Simulation summary

ZnRh$_3$W$_2$ (P4/mmm, #123)
functional: DFT-HSE06
calculated E$_{gap}$: 0.00 eV

ordered GeS$_{0.4}$Se$_{0.4}$Te$_{0.2}$ (Cm, #8), (010) face, 7.8-Å-thick slab
functional: SG4
calculated E$_{gap}$: 0.74 eV

Y6CuSe3S2 (C2/m), (010) surface, 11.9 Å film
functional: DFT-HSE06
calculated E$_{gap}$: 0.00 eV

rhombohedral diindium trioxide
functional: AM05
calculated E$_{gap}$: 1.05 eV
experiment: optical gap = 3.7 eV (corundum (α))

V2MoSe6 (C2/m), sheet, 1 layer
functional: DFT (LDA)
calculated E$_{gap}$: 0.00 eV

ZrSe2 (R-3m)
functional: LDA+SOC
calculated E$_{gap}$: 0.00 eV
experiment: ZrSe2 (P-3m1): band gap = 1.18 eV

ordered W$_{0.5}$Mo$_{0.5}$S$_{0.5}$Se$_{1.5}$ (P2/m, #10)
functional: optB88-vdW
calculated E$_{gap}$: 0.87 eV

NiCoZrHf (Amm2, #38), (110) face, 7.6-Å-thick slab
functional: HSE12s
calculated E$_{gap}$: 0.00 eV

Y5PdAl4 (P4/mmm)
functional: DFT-HSE06
calculated E$_{gap}$: 0.00 eV

BaTiBi3 (P63/mmc), (10-10) surface, 6.5 Å film
functional: BEEF-vdW
calculated E$_{gap}$: 0.00 eV

AgPt$_2$IrO$_6$ (R3, #146)
functional: HISS+SOC
calculated E$_{gap}$: 1.43 eV

Na$_3$Ba$_3$SbBi$_2$ (P$\bar{6}$2m, #189)
functional: DFT-PBEsol
calculated E$_{gap}$: 0.60 eV

TaNb$_2$VO$_8$ (Imm2, #44), (010) face, 3.4-Å-thick slab
functional: PBEsol+DMFT
remark: not the ground state
calculated E$_{gap}$: 0.90 eV

Mn$_2$SrF$_6$ (C2/m, #12)
functional: DFT-HSE06
remark: not the ground state
calculated E$_{gap}$: 4.49 eV

Nb$_2$Ti$_3$C$_2$N$_3$ (I4/mmm, #139), (001) face, 10.8-Å-thick slab
functional: DFT-HSE06
calculated E$_{gap}$: 0.00 eV

PtN$_2$ (platinum dinitride), thin (001)-oriented layer, about 12 Å thick, with arsenic in place of the outermost nitrogen
functional: TM
remark: doubtful: the gap is so narrow that the bands may be crossed or inverted
calculated E$_{gap}$: 0.12 eV